DFT results

SrCuInSe3 (space group Cmcm, orthorhombic) / HSE06 / theoretical bandgap energy 0.94 eV
ordered Cd0.25Zn0.25Hg0.5S0.25Te0.75 (space group Amm2, orthorhombic) / r²SCAN (remark: doubtful: the gap is so narrow that the bands may be inverted) / electron effective mass 0.04 m0
WC-type HfS (11-20) surface (space group P-6m2, hexagonal), t_film = 10.1 Å / WC / DOS near EF (about ±0.2 eV) 0.776 states/eV per atom
FrNa2SbS4 (100) surface (space group I-42m, tetragonal), t_film = 7.3 Å / HISS / theoretical bandgap energy 3.89 eV
Zr2N2O (001) surface (space group C2/m, monoclinic), t_film = 13.4 Å / r²SCAN / mean nearest-neighbour distance 2.087 angstrom / film thickness measured between the outermost atomic centers 13.05 angstrom / shortest nearest-neighbor distance 1.914 angstrom
Au3Cu (space group Pm-3m), Na substituting for Cu, 1 in 8 / HSE06 / substitution energy -0.39 eV
MnBiO4 (110) surface (space group I4_1/amd, tetragonal), t_film = 5.1 Å / HISS / magnetic moment 0.33 μB per atom
ordered In0.5Ga0.5BAsP (space group P1, triclinic) / MACE-MPA-0+D3(BJ) (machine-learned potential) / volume 17.5 Å³/atom
ordered MoS0.25Te1.75 (space group P1, triclinic) / HISS / theoretical widest band gap in the vicinity of the Fermi level 1.001 eV / theoretical E_LUMO − E_HOMO 1.001 eV
Sc8C3N (space group R-3m, rhombohedral), neutral N vacancy, supercell size: 48 atoms / r2SCAN+D3(BJ)-ATM / DOS near EF (about ±0.4 eV) 0.615 states/eV per atom
MgPd2Ag (space group P4/mmm), neutral Ag vacancy, 32-atom cell / r²SCAN / DOS near EF (about ±0.4 eV) 0.308 states/eV per atom
Ir4Co (110) surface (space group I4/m, tetragonal), t_film = 8.4 Å / LDA / workfunction 4.87 eV
Zr2BN (100) surface (space group Cmcm, orthorhombic), t_film = 8.3 Å / MACE-MPA-0 (machine-learned potential) / E_surf 2.54 J/m²
HfTeSe4, 2D sheet / HSE06 / VBM depth below vacuum 6.03 eV
CoPt2Ni (110) surface (space group Pmm2, orthorhombic), t_film = 4.3 Å / PBEsol / E_surf 2.00 J/m²
Sc6Sn2Ge (space group P31m, trigonal), neutral Sc vacancy (11-fold site), supercell size: 27 atoms / HSE06 / DOS near EF (about ±0.4 eV) 0.826 states/eV per atom
Pt5Ni3Ge7Si (space group Pm), As substituting for Ge (site 7 of 7), 1 in 21 / HISS / DOS near EF (about ±0.4 eV) 0.214 states/eV per atom
Ga2Te5 (space group I4/m, tetragonal) / HSE06 / theoretical widest band gap in the vicinity of the Fermi level 1.658 eV / theoretical E_LUMO − E_HOMO 1.658 eV [lab value: Ga2Te5 (I4/m): smallest direct gap = 1.36 eV (film, optical absorption corrected for scattering)]
FePd2SeS (space group Ima2, orthorhombic) / PBEsol / DOS near EF (about ±0.4 eV) 0.543 states/eV per atom / mixing enthalpy with respect to Ibam FePd2Se2 and Ibam FePd2S2 5.562 meV/atom
MnPd2Ga (space group P4/mmm), neutral Pd-on-Mn antisite, 32-atom cell / PBEsol / average outward relaxation of the first-neighbor shell around the defect 0.011 angstrom / largest host-atom relaxation distance 0.103 angstrom
Ru9Zn7Sb8 (space group Fm-3m, cubic), Sn-for-Sb substitution (4-fold site), 1 of 8 replaced / HISS / DOS near EF (about ±0.4 eV) 0.428 states/eV per atom
Y3Ru2Zn (110) surface (space group P4/mmm, tetragonal), t_film = 9.6 Å / HSE06 (remark: doubtful) / DOS near EF (about ±0.2 eV) 0.583 states/eV per atom
VIr3 (space group Pm-3m), (311) surface, 6.9 Å film / r2SCAN+SOC (remark: doubtful: it includes the strain energy of another functional's geometry) / E_surf 3.41 J/m²
Sc3Cu3SiGe2 (space group P31m, trigonal), Zn-for-Cu substitution, 1 of 9 replaced / PET-OMAD-S (machine-learned potential) / substitution energy 0.21 eV